zinc-blende AlAs [F-43m] by HSE → lattice parameter a 5.688 angstrom; vs observed: a = 5.662 Å
hcp Os by AM05 → lattice parameter a 2.722 angstrom, unit-cell parameter c 4.300 angstrom; vs observed: a = 2.73, c = 4.31 Å
Al2Fe3Si4 [Cmcm] by BLYP → lattice parameter a 3.680 angstrom, unit-cell edge length b 12.400 angstrom, unit-cell parameter c 10.261 angstrom; vs observed: a = 3.669, b = 12.385, c = 10.147 Å (293 K, diffraction, on the paper's own axes)
GdB6 [Pm-3m] by GGA-PBEsol → lattice parameter a 4.088 angstrom; vs observed: a = 4.112 Å (diffraction)